zinc-blende mercury(II) telluride by r2SCAN → cell volume per atom 35.5 A^3/atom; vs experimental value: volume 33.70 Å³/atom (diffraction)
cubic Gd3AlC (Pm-3m, no. 221), (001)-plane biaxial strain: -2.4% by r2SCAN → cell volume per atom 23.2 A^3/atom
orthorhombic SrCa3As2 (Immm, no. 71) by PET-OMat-S (machine-learned potential) → cell volume per atom 29.2 A^3/atom
tetragonal In5PAs4 (I-4m2, no. 119), (001)-plane biaxial strain: +2.4% by PBEsol → cell volume per atom 28.2 A^3/atom
orthorhombic CsPbBr3 (caesium lead bromide) (Cmcm, no. 63), (010)-plane biaxial strain: +1.2% by r2SCAN → cell volume per atom 39.0 A^3/atom; vs experimental value: unstrained CsPbBr3 (Pnma): volume 39.66 Å³/atom (293 K, diffraction)
monoclinic CsRbNa2TiTe4 (P2, no. 3) by r2SCAN → cell volume per atom 42.6 A^3/atom
tetragonal Pb3Sn2SeTe4 (I4mm, no. 107), uniaxially strained by -1.2% along [100] by r2SCAN+rVV10 → cell volume per atom 32.1 A^3/atom
triclinic Cu2HgBrCl2I (P1, no. 1), (001)-plane biaxial strain: +1.6% by PET-OMat-S (machine-learned potential) → cell volume per atom 28.9 A^3/atom
triclinic BiSb3Ge2O10 (P1, no. 1) by r2SCAN → cell volume per atom 14.7 A^3/atom
alpha-PbO2-type titanium(IV) oxide by Buckingham (force field) → cell volume per atom 10.0 A^3/atom; vs experimental value: TiO2 (P42/mnm): volume 10.39 Å³/atom (300 K, diffraction)
Li2MgCdAs2 (P-4m2) by r2SCAN → cell volume per atom 20.0 A^3/atom
orthorhombic AlNbO4 (aluminum orthoniobate) (Cmmm, no. 65), uniaxially strained by -1.5% along [100] by HSE06 → cell volume per atom 10.1 A^3/atom
tetragonal Cs4KCuO2Te (P4/mmm, no. 123) by r2SCAN+D4 → cell volume per atom 35.7 A^3/atom
wurtzite GaN (P63mc), +1% biaxial strain in the (10-10) plane by WC → cell volume per atom 11.7 A^3/atom; vs experimental value: unstrained GaN (P63mc): volume 11.52 Å³/atom (diffraction)
rhombohedral CsRbSn2O3 (R-3m, no. 166), pressure: 6 GPa by r2SCAN → cell volume per atom 21.3 A^3/atom
V2Co2SiGe (P-4m2) by HSE06 → cell volume per atom 13.1 A^3/atom
cubic Sr3CaO4 (Pm-3m, no. 221) by r2SCAN → cell volume per atom 16.5 A^3/atom
cubic Bi2Pt (Fm-3m, no. 225) by LDA → cell volume per atom 25.1 A^3/atom; vs experimental value: Bi2Pt (Pa-3): volume 25.09 Å³/atom (diffraction)
tetragonal Nb4Mo (I4/m, no. 87), (001)-plane biaxial strain: +1% by HSEsol → cell volume per atom 17.1 A^3/atom
orthorhombic BaBiS3 (Imma, no. 74) by PBEsol → cell volume per atom 27.5 A^3/atom
tetragonal Cs2KOBr (P4/mmm, no. 123) by r2SCAN → cell volume per atom 35.5 A^3/atom
Bi3S3O2 (I4/mmm), +0.8% biaxial strain in the (001) plane by rVV10 → cell volume per atom 21.8 A^3/atom; vs experimental value: unstrained Bi3S3O2 (I4/mmm): volume 20.31 Å³/atom (diffraction)
CdIn2SiAs4 (I-42m) by HISS+SOC → cell volume per atom 25.7 A^3/atom
trigonal Al3BN2As2 (P3m1, no. 156) by r2SCAN+SOC → cell volume per atom 14.0 A^3/atom